Simulation summary

CHGNet 0.3.0 (machine-learned potential) run on MnTiO3 (manganese metatitanate) in No. 74 (remark: not the ground state) finished: frequency of the lowest Γ-point optical mode (negative values denote imaginary frequencies) = -86.16 cm^-1
DFT (PBE) run on Zr2TiPtSi4 in No. 6, +2% biaxial strain in the (100) plane finished: calculated band gap Eg = 0.00 eV
MACE-MPA-0 (machine-learned potential) run on Co2GeSi2 in No. 139 finished: volume per atom = 14.0 Å^3/atom
DFT-LDA run on Ag6Cr2O8BrCl in No. 99, -3% uniaxial strain along [100] finished: calculated direct gap Eg,dir = 1.078 eV
mBJ run on ScInN2 in No. 123 (remark: doubtful) finished: electron effective mass m* = 0.50 mₑ
PBE+U run on K2NiFeF7 in No. 74 finished: total magnetic moment per atom = 0.27 Bohr magnetons per atom
DFT (PBEsol) run on CsAsBr4 in No. 65 (remark: doubtful) finished: harmonic average of the effective mass of holes over crystal directions = 1.373 mₑ
MACE-MPA-0 (machine-learned potential) run on NbW3Se8 in P-6m2 (remark: doubtful: it includes the strain energy of another functional's geometry) finished: E_form = -0.62 eV/atom
GW (G₀W₀@PBE) run on GaAlN2 in No. 156, +2% biaxial strain in the (0001) plane finished: calculated direct gap Eg,dir = 4.022 eV
optB88-vdW run on TiSeTe in No. 187 finished: E_form = -0.86 eV/atom
vdW-DF2 run on Sr2TiNbO6 in No. 87 finished: electronic DOS in a window of about ±0.2 eV centered on the Fermi energy = 0.220 states/eV per atom
DFT (PBE) run on CrNiTi2O6 in No. 146 (remark: not the ground state) finished: electronic DOS in a window of about ±0.2 eV centered on the Fermi energy = 0.520 states/eV per atom, spin polarization near the Fermi level = -72.25 %, maximum local spin moment = 2.656 μB
rVV10 run on B2 MgSc in No. 221, +2% uniaxial strain along [110] finished: electronic DOS in a window of about ±0.2 eV centered on the Fermi energy = 1.273 states/eV per atom, Fermi-surface average of vF = 2.940 10⁵ m/s
DFT (PBEsol) run on KLi6BiO6 in No. 166, +1.5% uniaxial strain along [1-100], other dimensions held finished: electron effective mass m* = 0.48 mₑ
revPBE run on WMoS2Se2 in Pm, -3% biaxial strain in the (001) plane finished: harmonic average of the effective mass of holes over crystal directions = 0.922 mₑ
DFT (PBEsol) run on CdMnSeTe in No. 160, spins alternating (0001) planes finished: maximum local spin moment = 4.276 μB, energy difference ΔE with respect to the ferromagnetically initialised state = -14.10 meV per Mn atom
RPBE run on cubic diamond (carbon) finished: volume per atom = 5.8 Å^3/atom; vs experiment: volume = 5.67 Å³/atom (diffraction)
DFT (PBEsol) run on NbWMo2 in Pm, +2% biaxial strain in the (001) plane finished: volume per atom = 16.2 Å^3/atom
DFT (PBEsol) run on InScO3 in No. 12, on the lattice of InGaO3 finished: harmonic average of the effective mass of holes over crystal directions = 2.132 mₑ
r2SCAN+D3(BJ) run on SiS2-type beryllium dichloride, +3.6% biaxial strain in the (001) plane, other dimensions held finished: calculated band gap Eg = 7.22 eV
DFT (PBE) run on GaN (gallium mononitride) finished: incompressibility = 183 GPa; vs experiment: bulk modulus = 194 GPa (hexagonal, Voigt average of measured single-crystal stiffnesses)
DFT (PBE) run on InN in P-6m2 finished: volume per atom = 13.6 Å^3/atom; vs experiment: InN (P63mc): volume = 15.39 Å³/atom (diffraction)
DFT (PBE) run on MoMnO4 in No. 65 (remark: doubtful) finished: volume per atom = 10.4 Å^3/atom; vs experiment: MoMnO4 (C2/m): volume = 14.23 Å³/atom (diffraction)
HSE06 hybrid DFT run on Sb2Te2Se, 2D form finished: calculated direct gap Eg,dir = 1.357 eV
DFT (PBEsol) run on rhombohedral arsenic finished: volume per atom = 20.9 Å^3/atom; vs experiment: volume = 21.30 Å³/atom (4 K, diffraction)
DFT (PBEsol) run on Rb4CuPBr3 in No. 187 (remark: doubtful: it includes the strain energy of another functional's geometry) finished: E_form = -1.15 eV/atom
DFT (PBE) run on Ba2SrHfTi2O9 in No. 65 finished: volume per atom = 13.5 Å^3/atom
CHGNet 0.3.0 (machine-learned potential) run on BaSrTi2O6 in Pm, +1.2% biaxial strain in the (001) plane (remark: doubtful) finished: E(ε) − E(0) = 0.547 meV/atom, mean biaxial stress (tension positive) = 0.898 GPa
Stillinger-Weber (force field) run on Hg3ZnSe2TeS in No. 6, +1% biaxial strain in the (001) plane finished: volume per atom = 27.4 Å^3/atom
GW (G₀W₀@PBEsol) run on GaAlO3 in No. 148, at 4.5 GPa finished: calculated direct gap Eg,dir = 6.752 eV; vs experiment: GaAlO3 (alloy, R-3c): band gap = 6.45 eV (film, XPS energy-loss onset)
AM05 run on 6H-carborundum finished: harmonic average of the effective mass of holes over crystal directions = 0.609 mₑ; vs experiment: hole mass = 1 m_e (6H, single overall value)
SevenNet-l3i5+D3(BJ) (machine-learned potential) run on In2PAs in P-4m2, +2% uniaxial strain along [001], other dimensions held (remark: without LO-TO splitting) finished: highest-frequency Γ mode without LO–TO splitting = 315 cm^-1